First-principles data

HSE predicts that fergusonite LaNbO4 in C2/c has a calculated least direct gap of 5.44 eV. When it is measured, the optical gap is 4.35 eV (from a fit that allows for excitons, at an unstated temperature, by diffuse reflectance, on a powder).
r²SCAN predicts that Ba1 K4 P2 in R$\bar{3}$m has a calculated least direct gap of 1.25 eV.
HSE gives Ca2Sn2GeTe5 in R-3m a calculated least direct gap of 1.01 eV.
r²SCAN+rVV10 gives Cd5 Cl10 Se4 Zr2 in P2 a calculated least direct gap of 1.54 eV.
r²SCANh predicts that Li2FeIO6 in R-3 has a calculated least direct gap of 3.12 eV and a density of 4.93 g/cm³.
HSE gives Cr2 K2 O7 in Cm a calculated least direct gap of 3.99 eV.
r²SCAN predicts that Cl1 H1 Mg1 O1 in R3m has a calculated least direct gap of 5.12 eV.
HSE gives Ga1 I1 Se1 in P3m1 a calculated least direct gap of 0.87 eV.
HSE predicts that Cu2ZrCl6 in Cm has a calculated least direct gap of 3.47 eV.
HSE gives B6 Ba2 O12 Pb1 in R$\bar{3}$c a calculated least direct gap of 5.59 eV.
HSE predicts that As4 Be1 Ga4 Te1 in R3m has a calculated least direct gap of 1.26 eV.
HSE predicts that O6 Sb1 Ti1 Y1 in P312 has a calculated least direct gap of 4.89 eV, a calculated band gap with spin-orbit coupling of 4.72 eV, a density of 5.26 g/cm³ and an energy above competing phases of 15 meV/atom.
HSE gives δ-GaSe in P63mc a calculated least direct gap of 1.87 eV. Experiment gives GaSe (P63mc) a band gap of 3.5 eV (film, 1 layer, 77 K, scanning tunnelling spectroscopy).
r²SCAN gives La1 O2 Se1 Y1 in P3m1 a calculated least direct gap of 2.85 eV.
HSE predicts that Ge1 O3 Pb1 in R$\bar{3}$ has a calculated least direct gap of 4.34 eV.
r²SCAN predicts that NaLuO2 in R-3m has a calculated least direct gap of 4.42 eV.